[optB86b-vdW] Ag8GeS6 in Pna21 (remark: it relaxed far from the starting structure): formation energy per atom = -0.15 eV per atom [lab value: formation enthalpy = -287.9 kJ/mol, or -0.1989 eV/atom (powder, 298 K, EMF with Ag4RbI5 solid electrolyte)]
[PET-OMATPES (a learned potential that was trained on r2SCAN), at its own relaxed structure and not DFT's] rock-salt UN: formation energy per atom = -1.54 eV per atom [lab value: formation enthalpy = -294.6 kJ/mol (298 K)]
[r2SCAN0] tremolite Ca2Mg5Si8O22(OH)2: formation energy per atom = -3.06 eV per atom [lab value: formation enthalpy = -12306 kJ/mol, or -3.1107 eV/atom (tremolite, 298 K, mostly phase equilibria)]
[PBE] B2 RuGa in Pm-3m: formation energy per atom = -0.27 eV per atom [lab value: formation enthalpy = -70.8 kJ/mol (powder, high-temperature direct synthesis calorimetry)]